{"formula": "rock-salt RbI", "sg": "Fm-3m, #225", "xc": "PBEsol0", "calculated minimum vertical band gap [eV]": 5.293, "lab value": "band gap = 6.1 eV (rocksalt)"}
{"formula": "Al3GaN4", "sg": "Pm-3m", "case": "at 12 GPa", "xc": "GW (G0W0 from PBE)", "calculated minimum vertical band gap [eV]": 3.952, "lab value": "Al0.75Ga0.25N (alloy, wurtzite, P63mc): band gap = 5.25 eV (film, 300 K, deep-UV photoluminescence)"}
{"formula": "LiHTa2O6", "sg": "R3, #146", "xc": "HSE06", "calculated minimum vertical band gap [eV]": 5.196}
{"formula": "NaBiSn2O6", "sg": "P4mm, #99", "xc": "GGA-PBEsol", "calculated minimum vertical band gap [eV]": 1.240}
{"formula": "KNaCl2", "sg": "P-3m1", "case": "-0.75% biaxial strain in the (0001) plane", "xc": "PBE0", "calculated minimum vertical band gap [eV]": 7.011}
{"formula": "ZrHfO4", "sg": "P2_1/c, #14", "case": "uniaxial strain ∥ [001]: -2.25%, transverse dimensions constant", "xc": "PBE0@PBE", "calculated minimum vertical band gap [eV]": 6.491}
{"formula": "CdPbSSe", "sg": "R3m, #160", "xc": "PBE0@PBE", "calculated minimum vertical band gap [eV]": 1.917}
{"formula": "In4SeS3", "sg": "P3m1, #156", "xc": "r²SCAN+D3(BJ)", "calculated minimum vertical band gap [eV]": 1.058}
{"formula": "4H-SiC", "case": "+1% biaxial strain parallel to (0001), zero out-of-plane strain", "xc": "HSE06@PBE", "calculated minimum vertical band gap [eV]": 4.433, "lab value": "unstrained SiC (cubic, F-43m): smallest direct gap = 6.0 eV (300 K)"}
{"formula": "Ti2GeO6", "sg": "C222, #21", "xc": "GW (G0W0 from PBE)", "calculated minimum vertical band gap [eV]": 6.127}
{"formula": "TiSe2", "sg": "P4_2/nmc, #137", "xc": "r²SCAN", "remark": "doubtful: the gap is so narrow that the bands may be crossed or inverted", "calculated minimum vertical band gap [eV]": 0.119, "lab value": "TiSe2 (P-3c1): band gap = 0.11 eV (film, 2 layers, 10 K, ARPES)"}
{"formula": "Al6As5Sb", "sg": "P3m1, #156", "xc": "HSE06@PBE", "calculated minimum vertical band gap [eV]": 1.330}